DFT results

At the hybrid DFT (HSE06) level, tetragonal NbIr2Cu (#123) shows a density of states N(E) averaged over approximately EF ± 0.2 eV of 0.167 states/eV per atom, an average Fermi velocity of 7.024 10⁵ m/s, a polycrystalline shear modulus in the Voigt-Reuss-Hill approximation of 125.3 GPa, a polycrystalline Young's modulus (Hill) of 327.0 GPa, an elastic constant C11 of 398.9 GPa and an elastic constant C12 of 195.8 GPa.

At the DFT (LDA) level, trigonal Al3BP3Sb (#156) shows a density of states N(E) averaged over approximately EF ± 0.2 eV of 0.151 states/eV per atom.

At the WC level, cubic Ni (#223) shows a density of states N(E) averaged over approximately EF ± 0.2 eV of 2.026 states/eV per atom, a spin polarization near the Fermi level of -79.37 % and a highest spin moment of any atom of 0.628 μB. As measured, Ni (Fm-3m) has an ordered moment of 0.6 μB (for Ni, reduced to saturation at 0 K).

According to DFT-PBEsol, Pt2CuIn (Cmmm) has a density of states N(E) averaged over approximately EF ± 0.2 eV of 0.307 states/eV per atom, an average Fermi velocity of 7.876 10⁵ m/s, a polycrystalline shear modulus in the Voigt-Reuss-Hill approximation of 64.29 GPa, a polycrystalline Young's modulus (Hill) of 173.7 GPa, a Drude plasma energy ħω_p averaged over directions of 6.053 eV and a ρ × λ (directional average) of 11.44 10⁻¹⁶ Ω m².